Simulation summary

crystal & symmetry & system & functional & result & experiment \\
\hline
ordered CdSe0.2Te0.8 & No. 160 & under biaxial strain of +1.6% in the (0001) plane & DFT-PBEsol & energy relative to the unstrained cell 3.444 meV/atom; mean in-plane stress, positive in tension 1.147 GPa & - \\
Hf2TiSiO8 & No. 119 & sheared by +2.4% between the [110] and [001] axes & DFT-PBEsol & lowest optical phonon at the zone centre (negative if imaginary) 111.2 cm⁻¹; mean electronic relative permittivity 4.509; long-wavelength refractive index (mean over directions) 2.123 & - \\
ordered Ga0.6Al0.4Sb & No. 160 & P = 3 GPa & DFT-PBE & lattice constant a 4.319 Å; lattice constant c 52.84 Å; density 5.088 g/cm³; mean distance to the nearest neighbour 2.642 Å; shortest distance from Ga to its first shell of neighbours 2.637 Å; longest distance from Ga to its first shell of neighbours 2.644 Å & - \\
ZrTi3O8 & P-4m2 & - & rev-vdW-DF2 & electron effective mass 0.65 m_e & - \\
wurtzite SiGe & P63mc & - & DFT-PBEsol & formation energy 0.0 eV/atom & - \\
rock salt silver chloride & - & under uniaxial strain of -1.6% in the [001] direction & DFT-PBE & volume 22 Å³/atom & unstrained AgCl (Fm-3m): volume 21.33 Å³/atom (diffraction) \\
Mg2PtPd & No. 225 & +1% uniaxial deformation along [111], cell otherwise fixed & DFT-r2SCAN & density of states within about 0.2 eV of the Fermi level 0.348 states/eV per atom; mean Fermi velocity 8.124 10⁵ m/s; energy relative to the unstrained cell 1.015 meV/atom; uniaxial stress, positive in tension 2.123 GPa & - \\
MoSSe & No. 186 & under biaxial strain of +1.5% in the (0001) plane & PBE+D3(BJ) & energy relative to the unstrained cell 5.971 meV/atom; mean in-plane stress, positive in tension 3.559 GPa & - \\
Pb2HfTiO6 & P4mm & - & AM05 & theoretical smallest direct gap 2.790 eV & - \\
ordered Mg0.125Zn0.875O & No. 160 & under biaxial strain of -1.5% in the (10-10) plane & mBJ & theoretical smallest direct gap 2.595 eV & - \\
HfZrO4 & Pc & - & r²SCANh & theoretical band gap 5.2 eV & - \\
WReSe2Te2 & No. 156 & - & optB88-vdW & density of states within about 0.2 eV of the Fermi level 0.707 states/eV per atom & - \\